First-principles data

Crystal; Space group; Case; lab value; Method; Remark; Result
W9Si18H; I-4m2; no spin; -; r²SCAN; -; atomic volume 13.0 A^3/atom
dizirconium trioxide (Zr2O3); P-4m2; (111) face; -; GGA-PBEsol; -; work function φ 1.82 eV
Sr2Ca5Zn2As2Se6; P-3m1; -; -; r2SCAN+rVV10; -; computed band-gap energy 1.03 eV
ErIr3B; Pm-3m; -; -; r²SCAN; -; B_0 244 GPa
Sr3Al2P4; C2/c; (100) face; -; r²SCAN; -; surface formation energy 0.69 J m-2
orthorhombic CaTiO3; Pnma; -; volume 11.18 Å³/atom (298 K, diffraction); GGA-PBEsol; -; atomic volume 11.0 A^3/atom
Ca4NiHf3O12; P-1; -; -; r²SCAN; -; atomic volume 12.0 A^3/atom
Zr2GeSiTe2; P-4m2; -; -; r²SCAN; -; net magnetization 0.00 μB per atom
YCu8; R-3m; -; -; r²SCAN; -; atomic volume 13.4 A^3/atom
CsAgTeS3; P21/c; -; -; HSE; -; computed min. direct gap 2.79 eV
InCrO3; P21/c; -; -; r2SCAN+U; -; atomic volume 11.3 A^3/atom
indium orthovanadate (InVO4); Pnma; -; InVO4 (Cmcm): volume 13.53 Å³/atom (diffraction); r2SCAN+rVV10; -; atomic volume 13.5 A^3/atom
HgGa2O4; Fd-3m; -; -; r²SCAN; -; formation energy from the elements -1.55 eV per atom
forsterite (Mg2SiO4); Pnma; -; optical gap 7.5 eV (forsterite, single crystal, onset of absorption, possibly excitonic, band gap may be higher, optical transmission); HSEsol; -; computed band-gap energy 6.71 eV
Na7Pr16CuGeRu7O48; P-1; -; -; HSE; 4f levels left out; computed band-gap energy 1.67 eV
ordered In0.5Ga0.5N; I-42d; V_Ga^{×} center; -; r²SCAN; unsure; vacancy-induced change in total magnetic moment 0.00 Bohr magnetons